Calculations on Mg3GeI8 (R-3m) with r²SCAN+rVV10 yield an atomic volume of 34.8 Å³/atom.
With r²SCAN, we obtain for Co2YSi4 (Pnma) an atomic volume of 13.9 Å³/atom.
With r²SCAN+U, we obtain for RbFeH2P2O6 (P6_3mc) an atomic volume of 13.2 Å³/atom.
With r²SCAN, we obtain for SnPdMg2 (P6_3/mmc) an atomic volume of 19.7 Å³/atom.
Calculations on C12H12N2O8S (P-1) with r²SCAN+rVV10 yield an atomic volume of 9.3 Å³/atom.
With r²SCAN, we obtain for Fe8VSc3 (R3m) an atomic volume of 14.2 Å³/atom.
With r²SCAN+rVV10, we obtain for PdCoSb6 (C2/m) an atomic volume of 24.7 Å³/atom.
With r²SCAN, we obtain for AuPd4Mn (C2/m) an atomic volume of 15.3 Å³/atom.
Calculations on SnGaBa2 (P2_1/m) with r²SCAN yield an atomic volume of 38.0 Å³/atom.
With r²SCAN, we obtain for Co6Ge2P (P-62m) an atomic volume of 11.5 Å³/atom.
Calculations on CeB2O4F (Pbca) with r²SCAN+U yield an atomic volume of 11.8 Å³/atom.
Calculations on Ta5Mn4Ru (P4/mmm) with r²SCAN yield an atomic volume of 14.4 Å³/atom.
Calculations on Sn2La4As (I-42d) with r²SCAN yield an atomic volume of 32.2 Å³/atom.
Calculations on Rh7Er4Sb6 (Im-3m) with r²SCAN yield an atomic volume of 19.3 Å³/atom.
With r²SCAN+rVV10, we obtain for Cs2ZrI4Cl2 (C2/m) an atomic volume of 39.1 Å³/atom.
With r²SCAN, we obtain for Cr5MoSi2 (P-4m2) an atomic volume of 12.2 Å³/atom.
Calculations on CuRbH2F8 (C2/m) with r²SCAN yield an atomic volume of 14.0 Å³/atom.
With r²SCAN+U, we obtain for V5Pb2O12 (P2/c) an atomic volume of 13.3 Å³/atom. Measurements on V5Pb2O12 (P2/c) find a volume of 13.11 Å³/atom (diffraction).
Calculations on FeMgY (Cmcm) with r²SCAN yield an atomic volume of 22.5 Å³/atom.
With r²SCAN, we obtain for L21 InMnCu2 an atomic volume of 14.7 Å³/atom. In the lab, it shows a volume of 14.80 Å³/atom (diffraction).
With r²SCAN+rVV10, we obtain for Ta2MnS6 (P-1) an atomic volume of 21.2 Å³/atom.
With r²SCAN, we obtain for CuYbGe (P6_3/mmc) an atomic volume of 19.1 Å³/atom. As measured, CuYbGe (P63mc) has a volume of 18.04 Å³/atom (diffraction).
Calculations on WTiHf (Imma) with r²SCAN yield an atomic volume of 18.2 Å³/atom.
Calculations on Co2KAs2 (I4/mmm) with r²SCAN yield an atomic volume of 19.1 Å³/atom.